Simulation summary

[rigid-ion Morse (force field)] nickelous oxide (110) surface in Fm-3m, 4.4 Å thick film (remark: not the ground state): specific surface energy = 2.1 J m⁻²
[SevenNet-l3i5 (machine-learned potential)] HfN2OTi in Cc: Hill-averaged shear modulus G_H = 83.80 GPa, Young's modulus (Voigt–Reuss–Hill average) = 221.5 GPa, maximum phonon frequency at Γ (simulation cell) = 732.6 1/cm, ν_H = 0.322, longitudinal wave velocity of the polycrystalline aggregate = 6.430 km s⁻¹, v_t (polycrystal) = 3.298 km s⁻¹
[GGA-PBE] Tc in Fm-3m, (001) surface, 3.9 Å film: D(E) averaged from about 0.2 eV below to about 0.2 eV above E_F = 1.277 states/eV per atom
[MACE-MPA-0+D3(BJ) (machine-learned potential)] Al2Ga2GeO8 in C2/m: V/N = 10 Å^3/atom
[LDA] SbVSe4 in P2/m, sheet, 1 layer: work function = 5.5 eV
[GGA-PBEsol] AlAs2In2Sb in P3m1, tin substituting for antimony, at a (0001) biaxial strain of -1.6% (ordered structure's axes), site fraction 1/4 (remark: doubtful): substitutional energy = 0.3 eV
[AM05] MgZn2-type Re2Zr (remark: doubtful: it includes the strain energy of another functional's geometry): formation energy from the elements = -0.3 eV per atom
[GGA-PBEsol] epsilon-tantalum(III) nitride (10-11) surface in P-62m, 4.9 Å thick film: work function = 4.0 eV; vs experiment: TaN (phase not stated): work function = 4.3 eV (film, approximate, gate metal)
[GGA-PBE] AgCuO2 (010) surface in C2/m, 5.7 Å thick film: specific surface energy = 1.0 J m⁻²
[HSE06] Bi2Te2Se, sheet, under -1% of biaxial strain in its plane: calculated max. energy gap near E_F = 1.483 eV, calculated E_gap (HOMO-LUMO) = 1.483 eV
[GGA-PBE] B27 titanium monosilicide (remark: doubtful: it includes the strain energy of another functional's geometry): formation energy from the elements = -0.8 eV per atom; vs experiment: formation enthalpy = -145 kJ/mol (direct reaction calorimetry)
[GGA-PBE] GePdTi (10-10) surface in P-62m, 15.4 Å thick film: work function = 4.4 eV
[GGA-PBEsol] GeNa4O6Si in Cm: ρ = 2.977 g/cm³, average nearest-neighbor distance = 1.882 Å, unit-cell parameter a = 6.175 Å, cell parameter along the b axis = 10.71 Å, c = 4.870 Å, conventional unit-cell parameter β = 90.11 degrees
[GGA-PBE] PdSSe (001) surface in P2_1/c, 5.6 Å thick film: work function = 4.9 eV
[HSE06@PBE] GaInSSe in R3m, ultrathin sheet, N = 4 layers (remark: doubtful): conduction band minimum below the vacuum level = 3.8 eV
[HSE06@PBE] strontium lanthanum gallate in Imm2, neutral gallium on the strontium site, -1.5% biaxial strain in the (100) plane, 35-atom supercell: calculated max. energy gap near E_F = 2.459 eV, calculated E_gap (HOMO-LUMO) = 1.573 eV, total spin moment m_s of the cell = 1 μB, largest local spin magnetic moment μ_spin = 0.302 μB
[PBE+D4] cesium aluminum bromide in Pnma, neutral bromine self-interstitial, supercell size: 24 atoms: total spin moment m_s of the cell = 1 μB, largest local spin magnetic moment μ_spin = 0.440 μB
[LDA] PdS6Ta2 in C2/m, ultrathin sheet, layer count 1: work function = 5.8 eV
[MACE-MPA-0 (machine-learned potential)] S2Se2TaW in P-6m2, neutral tantalum on the tungsten site, 24-atom cell, μ_i = μ_i(pure element) (remark: doubtful: it includes the strain energy of another functional's geometry): E_f = -1.0 eV
[GGA-PBE] PtSeTe in P3m1, (11-20) surface, 9.8 Å film: work function = 4.6 eV
[GGA-PBE] Ag3Br4Li in C2/m (remark: doubtful): hole eff. mass (directional harmonic avg.) = 0.770 mₑ
[rVV10] Bi4GeSnTe8 in C2/m, ultrathin sheet, N = 2 layers: average nearest-neighbor distance = 3.101 Å, vertical distance between the top and bottom atoms = 25.40 Å, mean interlayer distance = 14.08 Å
[r²SCAN] GeO4Si (110) surface in I4_1md, 4.3 Å thick film: average nearest-neighbor distance = 1.735 Å, vertical distance between the film's topmost and bottommost nuclei = 3.999 Å, minimum distance between any two atoms = 1.696 Å
[HSE06@PBE] B1 strontium monosulfide (001) surface, 17.9 Å thick film: calculated bandgap = 3.5 eV; vs experiment: bulk SrS (Fm-3m): band gap = 4.1 eV (298 K)
[GGA-PBEsol] cupric selenide in F-43m: V/N = 20 Å^3/atom; vs experiment: CuSe (P63/mmc): volume = 19.31 Å³/atom (diffraction)
[rVV10] carbon in Fmmm, ultrathin sheet, N = 2 layers: cleaving energy = 0.4 J m⁻²
[SevenNet-0 (machine-learned potential)] SrTiO3 in P4/mmm, Bi substituting for Sr, under +1% of biaxial strain in the (001) plane, 1 in 6: substitutional energy = 5.3 eV
[LDA] m-hafnium(IV) oxide (001) surface, 10.3 Å thick film: E_vac − E_VBM = 7.4 eV
[GGA-PBEsol] NbWTe3Se, sheet: formation energy from the elements = -0.3 eV per atom
[LDA] C7Ge4Si in Cm (remark: doubtful: it includes the strain energy of another functional's geometry): formation energy from the elements = 0.8 eV per atom
[GGA-PBEsol] InAl2P2As in P3m1, (11-20) surface, 4.0 Å film: specific surface energy = 0.7 J m⁻²
[r²SCAN] zinc monosulfide in P3m1, chlorine substituting for sulfur (site 8 of 8), x_Cl = 4.17%: unit-cell parameter a = 3.826 Å, c = 25.06 Å, mean dopant-site bond length (CN = 4) = 2.545 Å, ΔV_atom/V_atom = 1.587 %